Calculated properties

Task: estimate the r2SCAN meta-GGA result for Si₄C₃Ge (Pmm2).
Answer: lattice constant a 3.122 Å, lattice constant b 6.749 Å, lattice constant c 4.674 Å, density 3.726 g/cm³, mean distance to the nearest neighbour 1.959 Å and shortest distance from Ge to its first shell of neighbours 2.299 Å

Task: estimate the r2SCAN meta-GGA result for ordered Sr₀.₅Ca₀.₅O (R-3m).
Answer: lattice constant a 3.517 Å, lattice constant c 17.29 Å, density 4.295 g/cm³ and mean distance to the nearest neighbour 2.466 Å

Q: What does r2SCAN meta-GGA give for HfPd (Cmcm)?
A: The lattice constant a is 3.296 Å, the lattice constant b is 10.31 Å, the lattice constant c is 4.351 Å, the density is 12.80 g/cm³ and the mean distance to the nearest neighbour is 2.770 Å.
Experimentally, it has a = 3.33, b = 10.34, c = 4.29 Å (polycrystal, Rietveld refinement, on the paper's own axes).

Task: estimate the r2SCAN meta-GGA result for Hf₂TiPt₉ (P-3m1) (-2.25% biaxial strain in the (0001) plane).
Answer: lattice constant a 5.504 Å, lattice constant c 7.001 Å, density 19.54 g/cm³, mean distance to the nearest neighbour 2.743 Å, shortest distance from Hf to its first shell of neighbours 2.752 Å and longest distance from Hf to its first shell of neighbours 2.837 Å

Task: estimate the r2SCAN meta-GGA result for VCoGa2 (P4/mmm).
Answer: lattice constant a 2.753 Å, lattice constant c 6.676 Å, density 8.180 g/cm³ and mean distance to the nearest neighbour 2.511 Å

Q: What does r2SCAN meta-GGA give for Ti4C2SbP (P-6m2)?
A: The lattice constant a is 3.208 Å, the lattice constant c is 12.33 Å, the density is 5.566 g/cm³ and the mean distance to the nearest neighbour is 2.296 Å.

Q: What does HSE06 hybrid DFT give for CaIn₂Te₄ (I4/m)?
A: The lattice constant a is 8.543 Å, the lattice constant c is 7.261 Å, the density is 4.889 g/cm³ and the mean distance to the nearest neighbour is 2.865 Å.

Q: What does r2SCAN meta-GGA give for HfRhNiCu (Pmmm) (+0.8% biaxial strain in the (001) plane)?
A: The lattice constant a is 3.625 Å, the lattice constant b is 3.917 Å, the lattice constant c is 3.920 Å, the density is 12.04 g/cm³, the mean distance to the nearest neighbour is 2.669 Å and the shortest distance from Cu to its first shell of neighbours is 2.669 Å.